## 6R-TaS2, Pb dopant on a Ta site (PbTa) (site 2 of 2), sublattice concentration 1/8
rev-vdW-DF2 results
remark: doubtful: it includes the strain energy of another functional's geometry
substitution energy: 4.95 eV

## Ta3Nb4C2N5 [P3m1]
mBEEF results
density of states within about 0.4 eV of the Fermi level: 0.361 states/eV per atom

## SnPd6La2 [P-3m1, no. 164], (10-11)-oriented surface, t_film = 11.6 Å
HSE06 hybrid DFT results
work function: 2.74 eV

## h-BN [P63/mmc]
HSEsol results
calculated band gap: 5.39 eV
measured: band gap 5.9 eV (hexagonal)

## AlZnPS, (11-20) surface slab, roughly 13 angstroms thick, using the ordered phase's crystallographic axes, outermost phosphorus atoms replaced by antimony
DFT-LDA results
ionization energy: 5.65 eV

## ZnCd4O5 [R3m, no. 160], (11-20)-oriented surface, t_film = 5.2 Å
HISS results
calculated band gap: 2.76 eV
measured: Cd0.8Zn0.2O (alloy, Fm-3m): optical gap 2.52 eV (film, Optical gap)

## La4PAsSb2 [P2/m, no. 10], S dopant on a Sb site (SSb) (site 2 of 2), sublattice concentration 1/8
BEEF-vdW results
density of states within about 0.4 eV of the Fermi level: 0.185 states/eV per atom

## monoclinic wolframite NbScO4, Au dopant on a Nb site (AuNb), sublattice concentration 1/4
HSE06 hybrid DFT results
calculated widest gap near the Fermi level: 3.244 eV
calculated gap between filled and empty levels: 3.244 eV
measured: NbScO4 (P2/c): optical gap 4.8 eV (from a fit with excitons, not a Tauc plot, at room temperature, by diffuse reflectance, on a powder)

## MoW2TaSe8 [Cm, no. 8]
DFT-LDA results
remark: doubtful: it includes the strain energy of another functional's geometry
energy of formation: -0.67 eV/atom

## FeYF6 [C2/m, no. 12], (100)-oriented surface, t_film = 5.2 Å
DFT (PBEsol) results
net moment: 0.62 μB/atom

## GaAuCa2 [Amm2, no. 38], (010)-oriented surface, t_film = 4.1 Å
DFT-LDA results
remark: doubtful: it includes the strain energy of another functional's geometry
surface energy: 0.83 J/m2

## In5AlAs6 [P31m], (10-10) surface, 19.1 Å film
N12-SX results
calculated smallest direct gap: 1.332 eV

## Mg4SrGe3 [P4/mmm, no. 123], neutral Ge monovacancy (VGe) (8-fold site), supercell size: 32 atoms
r2SCAN meta-GGA results
density of states within about 0.4 eV of the Fermi level: 0.223 states/eV per atom

## Al3IrTi2 [P63/mmc, no. 194], neutral Ti monovacancy (VTi), supercell size: 36 atoms
r²SCAN+D3(BJ)-ATM results
density of states within about 0.4 eV of the Fermi level: 0.644 states/eV per atom
spin polarisation near the Fermi level: 14.20 %
net spin moment of the cell: 10.93 μB
largest spin moment on one atom: 0.951 μB

## WTa2CN2 [P3m1, no. 156], neutral N monovacancy (VN) (next to 6 Ta), supercell size: 24 atoms
r2SCAN meta-GGA results
density of states within about 0.4 eV of the Fermi level: 0.230 states/eV per atom

## AlGaNAs [Pmn21, no. 31]
DFT (PBEsol) results
volume: 15.5 Å³/atom

## Cu6Ni5Rh [P2/m, no. 10], (001)-oriented surface, t_film = 12.3 Å
DFT (PBEsol) results
work function: 5.10 eV

## Hf2YN3 [C2/m, no. 12]
DFT (PBEsol) results
density of states within about 0.4 eV of the Fermi level: 0.243 states/eV per atom

## Mg7Zn2Al2 [C2/m]
HSE06 hybrid DFT results
calculated band gap: 0.00 eV

## SnHgK2Te4 [I-42m, no. 121]
MACE-MPA-0 (machine-learned potential) results
shear modulus (Hill average): 6.88 GPa
Young's modulus (Hill average): 17.85 GPa
elastic constant C11: 19.70 GPa
elastic constant C12: 12.15 GPa
elastic constant C13: 7.18 GPa
elastic constant C33: 44.02 GPa

## TiNi2 [P63/mmc], (10-10) surface, 12.2 Å film
HSE03 results
remark: doubtful: it includes the strain energy of another functional's geometry
surface energy: 2.25 J/m2

## Sn2AuLa5 [Pbam, no. 55], As dopant on a Sn site (AsSn), sublattice concentration 1/8
DFT (PBEsol) results
substitution energy: -0.88 eV

## Bi2CdK4 [R-3m, no. 166]
DFT (PBEsol) results
remark: without LO-TO splitting
top optical phonon: 193 cm-1

## Al5Rh4Ta [P4/mmm, no. 123], Ge dopant on an Al site (GeAl) (site 1 of 3), sublattice concentration 1/20
PBEsol+DMFT results
largest lasting moment of a d shell in the paramagnet: 0.040 μB
largest instantaneous moment of a d shell: 1.121 μB

## Na2ScO6I [R-3], (11-20) surface, 8.2 Å film
r²SCAN+D3(BJ) results
electron affinity: 5.33 eV

## ZnB2C8N8, neutral C-on-N antisite (CN) (site 2 of 2) in a sheet, supercell size: 19 atoms
DFT (PBEsol) results
net spin moment of the cell: 1 μB
largest spin moment on one atom: 0.171 μB

## Pd2Sc2Ge3 [Cmcm, no. 63], (110)-oriented surface, t_film = 7.8 Å
r²SCAN+SOC results
remark: doubtful: it includes the strain energy of another functional's geometry
surface energy: 1.40 J/m2

## InSrBa [F-43m, no. 216], (110)-oriented surface, t_film = 5.8 Å
HSE06 hybrid DFT results
remark: doubtful: it includes the strain energy of another functional's geometry
surface energy: 0.39 J/m2

## CuPd8 [I4/mmm, no. 139], (110)-oriented surface, t_film = 17.3 Å
DFT-LDA results
work function: 5.41 eV

## Al12RhRu [Amm2, no. 38], neutral Rh-on-Ru antisite (RhRu), supercell size: 56 atoms, reference: pure elements
r²SCAN+SOC results
remark: doubtful: it includes the strain energy of another functional's geometry
defect formation energy: 0.01 eV

## PbSeO4 [P21/c, no. 14], (001)-oriented surface, t_film = 10.5 Å
r2SCAN meta-GGA results
ionization energy: 7.85 eV

## Cu6Co8RuFe [Fmmm, no. 69]
DFT (PBEsol) results
mean distance from Fe to its 12 nearest neighbours: 2.503 Å